{"compound": "ordered Hf0.2Zr0.8C", "space_group": "I4/mmm", "method": "PBEsol", "E_f [eV per atom]": -0.94}
{"compound": "Pb6InTe8", "space_group": "R-3", "method": "r2SCAN+rVV10", "net magnetization [μ_B/atom]": 0.00}
{"compound": "HfTi3", "space_group": "P6/mmm", "method": "r2SCAN+rVV10", "net magnetization [μ_B/atom]": 0.00}
{"compound": "Ti3ON(10-11) surface", "space_group": "R3c", "method": "LDA", "surface energy per unit area [J/m2]": 2.61}
{"compound": "TiTa2Mo(110) surface", "space_group": "F-43m", "method": "r2SCAN", "remark": "on (110), O next to Ta and Ti, H to Mo and Ta", "E_a(H2O* dissociation, r2SCAN) [eV]": 0.10, "r2SCAN saddle-point energy for H2O dissociation [eV]": -0.777}
{"compound": "Ta3SiN4", "space_group": "Pm-3m", "method": "r2SCAN", "net magnetization [μ_B/atom]": 0.00}
{"compound": "Li3FeAl2O6", "space_group": "C2/m", "method": "r2SCAN", "E_f [eV per atom]": -2.59}
{"compound": "ordered AgCd0.75Zn0.25", "space_group": "P4/mmm", "method": "r2SCAN", "net magnetization [μ_B/atom]": 0.00}
{"compound": "FeAsTe", "space_group": "P21/c", "system": "(100) surface, no spin", "method": "r2SCAN+rVV10", "ionization potential (IP) [eV]": 5.01}
{"compound": "SrPd3Zn2(20-21) surface", "space_group": "P6/mmm", "method": "r2SCAN", "E_vac − E_F [eV]": 3.59}
{"compound": "terbium", "space_group": "Fm-3m", "method": "r2SCAN", "cell volume per atom [Å^3/atom]": 31.9, "expt.": "Tb (P63/mmc): volume = 32.13 Å³/atom (diffraction)"}
{"compound": "ZnSn3Nb2O9", "space_group": "Cm", "method": "r2SCAN", "density [g cm⁻³]": 5.78, "energy above the lowest-energy combination of other phases [meV atom⁻¹]": 88, "cohesion energy [eV per atom]": 5.34}